First-principles data

Calculations on KNaHfGeO5 (P21) with HSE06 hybrid DFT yield a computed E_gap of 5.25 eV.

Calculations on Na2PtCuSn2 (P3m1, No. 156) with r2SCAN meta-GGA yield a computed E_gap of 0.00 eV.

With HSE06 hybrid DFT, we obtain for Cu4Mo5O17 (P-1, No. 2) a computed E_gap of 1.99 eV.

With GW (G₀W₀@r2SCAN), we obtain for potassium molybdate(VI) (C2/m, No. 12) a computed E_gap of 7.42 eV.

Calculations on InGeAsO6 (P312, No. 149) with evGW0 yield a computed E_gap of 4.83 eV.

With r2SCANh, we obtain for Sr16Ca7TiGeW7O48 (P1) a computed E_gap of 3.89 eV.

Calculations on Mo4Ni6AlSi (R-3m, No. 166) with r2SCAN meta-GGA yield a computed E_gap of 0.00 eV.

With HSE06 hybrid DFT, we obtain for Cr3Nb9S16 (P-3m1, No. 164) a computed E_gap of 0.00 eV.

Calculations on AlTcN2 (P-4m2, No. 115) with HSE06 hybrid DFT yield a computed E_gap of 0.00 eV.

Calculations on SbO(SO4)F (P2_1/c, No. 14) with G0W0 with spin-orbit coupling yield a computed E_gap of 4.83 eV.

With HSE06 hybrid DFT, we obtain for gadolinium orthoferrite perovskite a computed E_gap of 3.63 eV. Experiment gives GdFeO3 (Pnma) a band gap of 2.18 eV (powder, UV-vis diffuse reflectance).

With r2SCAN+rVV10, we obtain for Cu2HgSnTe4 (Cmcm) (remark: without spin-orbit coupling) a computed E_gap of 0.00 eV.

With HSE06 hybrid DFT, we obtain for K2LaTh5O11N (P2_1/m, No. 11) a computed E_gap of 4.06 eV.

With HSE06 hybrid DFT, we obtain for NaLiSn2N2 (Pm) a computed E_gap of 1.62 eV.

With r2SCAN meta-GGA, we obtain for Gd2V2O2Se3 (R-3m, No. 166) a computed E_gap of 1.33 eV.

With HSE06 hybrid DFT, we obtain for silicon diselenide (P2_1/c, No. 14) a computed E_gap of 3.11 eV. Experiment gives SiSe2 (phase not stated) a band gap of 2.4 eV.

Calculations on Nd3TaO7 (Cmcm, No. 63) with HSE06 hybrid DFT (remark: 4f levels left out) yield a computed E_gap of 5.04 eV.

Calculations on Rb2LiGe3As (P2_13, No. 198) with HSE06 hybrid DFT yield a computed E_gap of 2.08 eV.

With r2SCAN+rVV10, we obtain for CsCd2F5·2H2O (Immm, No. 71) a computed E_gap of 4.11 eV.

Calculations on Hf3NiPt2AlSnSb (Imm2) with HSE06 hybrid DFT yield a computed E_gap of 0.81 eV.

Calculations on ZnI2 (I41/acd) with HSE06 hybrid DFT yield a computed E_gap of 3.87 eV. When it is measured, the band gap is 4.75 eV.

With HSE06 hybrid DFT, we obtain for CsSc3Nb2W2O16 (P2/c, No. 13) a computed E_gap of 4.90 eV.

With r2SCAN meta-GGA, we obtain for Sc3Hf11C13 (R-3m, No. 166) a computed E_gap of 0.00 eV.

With HSE06 hybrid DFT, we obtain for ordered CdSe0.8S0.2 (P3m1, No. 156) a computed E_gap of 1.57 eV.

Calculations on CdZnBe3S5 (P1, No. 1) with HSE06 hybrid DFT yield a computed E_gap of 4.41 eV.

With r2SCAN meta-GGA, we obtain for K2BiPaO6 (P4/mmm, No. 123) a computed E_gap of 0.89 eV.

With r2SCAN meta-GGA, we obtain for Sr2La2Sc2GeSiO12 (R3) a computed E_gap of 4.65 eV.

With HSE06+D3, we obtain for Hg3Al2Sn6I16Cl8 (P-1, No. 2) a computed E_gap of 2.53 eV.

Calculations on Cd2RuCl6 (Pnnm, No. 58) with HSE06 hybrid DFT yield a computed E_gap of 2.57 eV.

Calculations on LiGdHg10Se4S8 (Pc, No. 7) with r2SCAN+rVV10 yield a computed E_gap of 0.26 eV.

Calculations on BaHfN2 (Pna21) with DD-RSH-CAM with spin-orbit coupling yield a computed E_gap of 3.44 eV. When BaHfN2 (P4/nmm) is measured, the band gap is 2.17 eV (polycrystal, optical absorption edge).

Calculations on ordered Li2MgGe0.5Si1.5Te2S4 (P1, No. 1) with HSE06 hybrid DFT yield a computed E_gap of 2.16 eV.